DFT results

Crystal  Symmetry  Case  Method  Remark  Calculated Eg [eV]  measured
Na₄GaI₅  C2/m  -  SCAN  -  3.50  -
ordered HfAs₀.₅P₀.₅(11-20) surface  P6₃/mmc  3.7 Å film  DFT-LDA  -  0.00  -
RhNi2Te6  P-31m  -  HSE06 hybrid DFT  -  0.00  -
InGa3BP5  R3m  (11-20) surface, 5.7 Å film  HISS  doubtful: the cells may differ in a second way, such as a distortion that only some of them made, so their differences needn't come from the stated change  0.92  -
Ag2Cu7  P-31m  -  HSE06 hybrid DFT  -  0.00  -
IrNi(10-10) surface  R-3m  3.8 Å film  HSE06 hybrid DFT  -  0.00  -
aluminum diboride(10-11) surface  P6/mmm  14.2 Å film  HSE06 hybrid DFT  -  0.00  -
PtNiO₂(11-20) surface  R-3m  7.1 Å film  HSE06 hybrid DFT  not the ground state  0.00  -
La₂OS₂  -  (010)-oriented slab, about 8 Å thick (on the ordered crystal's own axes)  HISS  -  3.32  -
hafnium disulfide  R-3m  -  HSE06+D3  -  1.85  HfS2 (1T octahedral layered, P-3m1): band gap 1.96 eV
W₃S₅Te  Cm  -  rev-vdW-DF2  -  0.93  -
MgIn2Po4  I-42m  -  HISS  -  0.74  -
Ba4Pt8As3P  C222  -  DFT (PBEsol)  -  0.00  -
Co₂PtNi(100) surface  I4/mmm  3.6 Å film  HSE06 hybrid DFT  -  0.00  -
FeBi2  I4/mcm  (101) surface, 10.9 Å film  HSE06 hybrid DFT  -  0.00  -
PdTeO₃  C2/m  -  DD-RSH-CAM  -  3.02  -